First-principles data

crystal  symmetry  system  theory  remark  result  experiment
magnesium cadmium telluride (MgCdTe2)  P-4m2  pressure: 1 GPa  DFT (r2SCAN)  -  calculated lowest direct band-gap energy E_dir 2.084 eV  -
tellurium dioxide  Fdd2  -  hybrid DFT (HSE06)  -  calculated lowest direct band-gap energy E_dir 5.271 eV  TeO2 (alpha-TeO2 (paratellurite), P41212): smallest direct gap = 3.79 eV (powder, diffuse reflectance spectroscopy)
zirconium titanium sulfide (ZrTiS6)  Pm  +5.4% [010]/[001] shear strain  DD-RSH-CAM  -  calculated lowest direct band-gap energy E_dir 1.659 eV  -
gallium aluminum antimonide (Ga2AlSb3)  C222_1  -  DFT (r2SCAN)  -  calculated lowest direct band-gap energy E_dir 0.872 eV  -
BeZn5S4Te2  Cm  -  DD-r2SCANH  -  calculated lowest direct band-gap energy E_dir 2.421 eV  -
BaCu2GeS3Se  P1  -  DFT (r2SCAN)  -  calculated lowest direct band-gap energy E_dir 1.036 eV  -
magnesium mercury zinc sulfide (MgHg2Zn3S6)  P3m1  pressure: 1.5 GPa  LMBJ  -  calculated lowest direct band-gap energy E_dir 2.114 eV  -
ScInGa2N4  C2/m  -  DFT (PBEsol)  -  calculated lowest direct band-gap energy E_dir 1.946 eV  -
BaSr4N2Se2  C2/m  keeping the BaSr4N2S2 lattice  PBEsol0  -  calculated lowest direct band-gap energy E_dir 2.441 eV  -
Te2Se  P63mc  -  r2SCAN+D3(BJ)  -  calculated lowest direct band-gap energy E_dir 0.667 eV  -
InAlSb2  P-4m2  -  mBEEF  -  calculated lowest direct band-gap energy E_dir 0.830 eV  -
MgZrN2  R-3m  +1% biaxial strain in the (0001) plane  GW (G0W0@r2SCAN)  -  calculated lowest direct band-gap energy E_dir 3.012 eV  -
disilicon dinitride oxide  Cmc2_1  -  rev-vdW-DF2  -  calculated lowest direct band-gap energy E_dir 4.927 eV  -
Be2HgZnTe4  P3m1  -  hybrid DFT (HSE06)  -  calculated lowest direct band-gap energy E_dir 1.526 eV  -
zinc-blende boron phosphide  F-43m  -  hybrid DFT (HSE06)  -  calculated lowest direct band-gap energy E_dir 4.360 eV  BP (F-43m): smallest direct gap = 4.25 eV (film, photo- and electroreflectance)
cadmium hafnium fluoride (CdHfF6)  Fm-3m  keeping the ZnHfF6 lattice  hybrid DFT (HSE06)  -  calculated lowest direct band-gap energy E_dir 8.907 eV  -
sodium alanate  Cmcm  -  DFT (PBEsol)  -  calculated lowest direct band-gap energy E_dir 4.678 eV  -
Al2GeTe  I-42d  -  DD-PBE0  -  calculated lowest direct band-gap energy E_dir 1.537 eV  -
LaAgSSe  R-3m  -  DFT (PBEsol)  -  calculated lowest direct band-gap energy E_dir 1.625 eV  -
CaZnO2  Cmcm  -  rev-vdW-DF2  -  calculated lowest direct band-gap energy E_dir 2.240 eV  -
rubidium sodium zinc antimonide (RbNaZn2Sb2)  P-3m1  -  evGW0@PBEsol  -  calculated lowest direct band-gap energy E_dir 1.207 eV  -
lanthanum tantalate  Cmc2_1  -  RS-DDH  -  calculated lowest direct band-gap energy E_dir 5.460 eV  -
Ge2SeTe  R-3m  -  hybrid DFT (HSE06)  -  calculated lowest direct band-gap energy E_dir 0.537 eV  -
magnesium silver aluminum telluride (Mg2AgAlTe4)  I-42m  -  DD-PBE0  -  calculated lowest direct band-gap energy E_dir 2.715 eV  -
Rb2Na2MgZn3As4  Fmm2  pressure: 3 GPa  rev-vdW-DF2  -  calculated lowest direct band-gap energy E_dir 0.391 eV  -
YScCS  P6_3mc  -  hybrid DFT (HSE06)  doubtful  calculated lowest direct band-gap energy E_dir 1.242 eV  -
CsBrF2  R-3m  +0.75% (0001) biaxial strain  RS-DDH  -  calculated lowest direct band-gap energy E_dir 6.932 eV  -
AlInN2  Pmc21  -  DSH  -  calculated lowest direct band-gap energy E_dir 2.816 eV  Al0.5In0.5N (alloy, wurtzite, P63mc): optical gap = 2.56 eV (film, sputtered on sapphire, degenerate n-type 10^20-10^21 cm-3, Burstein-Moss shifted)
CdZnSSe  Cm  -  DD-RSH-CAM  -  calculated lowest direct band-gap energy E_dir 2.553 eV  Cd0.5Zn0.5S0.5Se0.5 (wurtzite, P63mc): band gap = 2.45 eV (film, 300 K, optical transmission)
magnesium zinc sulfide (MgZnS2)  P3m1  +1.2% (0001) biaxial strain  PBEsol+U  -  calculated lowest direct band-gap energy E_dir 2.513 eV  -
yttrium niobate  P2/c  -1.2% uniaxial deformation along [100]  HISS  -  calculated lowest direct band-gap energy E_dir 6.279 eV; elastic strain energy 1.463 meV atom⁻¹; longitudinal stress in uniaxial tension (+) or compression (−) -3.218 GPa  unstrained YNbO4 (C2/c): optical gap = 4.3 eV (luminescence excitation spectrum)
SnSb2Te4  R-3m  +2.4% biaxial strain in the (0001) plane, other dimensions held  HISS  -  calculated lowest direct band-gap energy E_dir 0.703 eV  -